Within LDA, InNa5O4 (space group Pmmn, orthorhombic) (remark: doubtful: it includes the strain energy of another functional's geometry) is found to have a ΔEf of -1.64 eV per atom.

Within PBEsol, a Ge dopant on a Si site (Ge_{Si}) (6-fold site) in C2MoSiTi2 (space group P3m1, trigonal) (1/8 substitution) is found to have a DOS within ~0.4 eV of EF of 0.403 states/eV per atom.

Within AM05, PbPd3 (space group R-3m, rhombohedral) is found to have a volume per atom of 16.5 Å³/atom. As measured, PbPd3 (Pm-3m) has a volume of 16.16 Å³/atom (diffraction).

Within GFN1-xTB (tight binding), Ag2ClI (space group I-42d, tetragonal) is found to have a volume per atom of 31.7 Å³/atom.

Within DD-PBE0, a Sr dopant on a Ti site (Sr_{Ti}) in anatase titanium dioxide (1/10 substitution) (remark: doubtful: the cell's symmetry or starting geometry may have kept it from a lower structure) is found to have a calculated largest Eg near the Fermi energy of 3.521 eV and a calculated HOMO-LUMO gap of 3.521 eV. Experiment gives undoped TiO2 (I41/amd) a band gap of 3.4 eV.

Ta6WZr (space group Pm-3, cubic) was studied in PBEsol, where its DOS within ~0.4 eV of EF equals 1.088 states/eV per atom.

A vanadium dopant on a Cr site in AlB2Cr2 MAB phase (with 10% vanadium) was studied in r2SCAN, where its DOS within ~0.4 eV of EF equals 0.619 states/eV per atom.

A Ta dopant on a Zn site (Ta_{Zn}) in orthorhombic zinc silicon nitride (space group Pna21, orthorhombic) (1/8 substitution) was studied in HSE06 (remark: doubtful), where its calculated largest Eg near the Fermi energy equals 3.139 eV, its total spin magnetic moment of the cell equals 1 Bohr magnetons and its maximum local spin moment equals 0.555 Bohr magnetons.

K substituting for Y in YB6 (space group Pm-3m) (1 in 4) was studied in rev-vdW-DF2, where its DOS within ~0.4 eV of EF equals 0.088 states/eV per atom.

Within r2SCAN, a Zr dopant on a Hf site (Zr_{Hf}) in AlC3Hf2Ta2 (space group P63/mmc, hexagonal) (with 6.25% zirconium) is found to have an a of 3.191 angstrom, a lattice constant c of 24.43 angstrom, a mean dopant–neighbour distance over the 6 closest atoms of 2.317 angstrom and a change in cell volume per atom of 0.160 %.

Al3CuHfNiPdZr2 (space group Pm, monoclinic) was studied in rVV10, where its DOS within ~0.4 eV of EF equals 0.632 states/eV per atom.

A Na dopant on a Zr site (Na_{Zr}) in Al4C5Zr2 (space group R-3m, rhombohedral) (1/6 substitution) was studied in LDA, where its DOS within ~0.4 eV of EF equals 0.340 states/eV per atom.